{"formula": "TaMo5", "sg": "P2/m, #10", "xc": "PET-OMAD-S (machine-learned potential)", "remark": "without LO-TO splitting", "maximum zone-center phonon frequency (no LO-TO splitting) [cm⁻¹]": 250}
{"formula": "K2NaGaAs2", "sg": "Ibam", "xc": "PET-MAD-S 1.6+D3(BJ) (machine-learned potential)", "remark": "without LO-TO splitting", "maximum zone-center phonon frequency (no LO-TO splitting) [cm⁻¹]": 236}
{"formula": "ScGaO3", "sg": "Pm-3m, #221", "xc": "GGA-PBEsol", "remark": "without LO-TO splitting", "maximum zone-center phonon frequency (no LO-TO splitting) [cm⁻¹]": 792}
{"formula": "ZrO2", "sg": "P42/nmc", "case": "+2.4% uniaxial strain along [001]", "experimental value": "unstrained ZrO2 (tetragonal, P42/nmc): highest zone-centre phonon 648 cm⁻¹ (powder, Raman spectroscopy)", "xc": "RPBE", "remark": "without LO-TO splitting", "maximum zone-center phonon frequency (no LO-TO splitting) [cm⁻¹]": 610}
{"formula": "Cd5S3Se2", "sg": "R3m, #160", "case": "(0001) plane strained biaxially by +2%, remaining dimensions unchanged", "xc": "GGA-PBEsol", "remark": "without LO-TO splitting", "maximum zone-center phonon frequency (no LO-TO splitting) [cm⁻¹]": 276}
{"formula": "GeSiO4", "sg": "I41md", "xc": "GGA-PBE", "remark": "without LO-TO splitting", "maximum zone-center phonon frequency (no LO-TO splitting) [cm⁻¹]": 852}
{"formula": "rhombohedral BiFeO3", "sg": "R3c", "case": "at 10 GPa", "experimental value": "BiFeO3 (R3c) at ambient pressure: highest zone-centre phonon 598.84 cm⁻¹ (E mode, highest Raman-active mode)", "xc": "SevenNet-l3i5 (machine-learned potential)", "remark": "without LO-TO splitting", "maximum zone-center phonon frequency (no LO-TO splitting) [cm⁻¹]": 550}
{"formula": "3R-MoSSe", "sg": "R3m", "case": "-3% biaxial strain in the (0001) plane, other dimensions held", "experimental value": "MoSSe (Janus 2H-type monolayer, P3m1): highest zone-centre phonon 444 cm⁻¹ (monolayer, 10 K, Raman)", "xc": "PBE+D3(BJ)", "remark": "without LO-TO splitting", "maximum zone-center phonon frequency (no LO-TO splitting) [cm⁻¹]": 451}